* Nb1 O6 Sn2 Zr1 (space group Pmm2, orthorhombic): MACE-MPA-0 (machine-learned potential) volume 15.1 Å³/atom
* F6 Ge2 Nb1 Sc1 (space group Amm2, orthorhombic): rVV10 volume 15.1 Å³/atom
* Al4 Mg1 O8 Zn1 (space group F-43m, cubic), biaxially strained by +3.6% in the (001) plane: MACE-MPA-0+D3(BJ) (machine-learned potential) volume 9.8 Å³/atom
* F2 H1 In1 (space group P4/mmm, tetragonal), biaxially strained by -2.4% in the (001) plane: PET-OMAD-S+D3(BJ) (machine-learned potential) volume 15.5 Å³/atom
* O3-NaCoO2 (space group R-3m): PBE volume 9.7 Å³/atom
* Nb1 O4 Sb1 (space group Pnna, orthorhombic): PBEsol volume 13.5 Å³/atom; vs experimental value: Nb1 O4 Sb1 (Pna21): volume = 13.47 Å³/atom (diffraction)
* Zr2NbN3 (space group Immm): PET-MAD-S 1.6 (machine-learned potential) volume 11.7 Å³/atom
* InAl3N4 (space group Cm): PBEsol volume 11.6 Å³/atom
* Ti4C3 (space group R3m), -1% uniaxial strain along [0001]: GFN1-xTB (tight binding) volume 11.0 Å³/atom
* MgHfTiO5 (space group Amm2), -3.6% uniaxial strain along [001]: SevenNet-0 (machine-learned potential) volume 12.4 Å³/atom
* Ba2LaCu3O7 (space group Pmmm), -3% uniaxial strain along [001]: PBE volume 14.1 Å³/atom
* O4 Ti1 W1 (space group I-4m2, tetragonal): vdW-DF-C09 volume 10.8 Å³/atom
* ordered Ta0.5Nb0.5N (space group P3m1, trigonal): PBE volume 13.2 Å³/atom
* Cu1 Se1 (space group P4/nmm, tetragonal): LDA volume 17.9 Å³/atom; vs experimental value: Cu1 Se1 (P63/mmc): volume = 19.31 Å³/atom (diffraction)
* YZnGaO4 (space group R3m), +1.6% biaxial strain in the (10-10) plane: PBEsol volume 12.4 Å³/atom
* C1 N4 Nb4 Zr1 (space group R3m, rhombohedral), pressurized to 7.5 GPa: PBE volume 10.9 Å³/atom
* Ga2 Rh1 Ru1 (space group P4/mmm, tetragonal): PET-OMat-S (machine-learned potential) volume 13.9 Å³/atom
* ordered Mg0.5Cd0.5F2 (space group Cmmm, orthorhombic), biaxially strained by -1.5% in the (010) plane: PBEsol volume 12.8 Å³/atom
* Cd3ZnSSe3 (space group R3m): Stillinger-Weber (force field) volume 25.7 Å³/atom
* HfTi3O8 (space group I4/mmm): r2SCAN volume 9.6 Å³/atom
* Cu2SbBr (space group P3m1), at 2 GPa: PBE+D3(BJ) volume 22.2 Å³/atom
* ilmenite-type MnSnO3 (space group R-3, rhombohedral): rigid-ion Morse (force field) volume 12.2 Å³/atom; vs experimental value: volume = 12.02 Å³/atom (diffraction)
* Br1 Cd1 Cs1 I2 (space group Pmmm, orthorhombic): LDA volume 36.4 Å³/atom
* H1 I1 Li6 S2 (space group C2, monoclinic), biaxially strained by -3% in the (001) plane: MACE-MPA-0 (machine-learned potential) volume 17.8 Å³/atom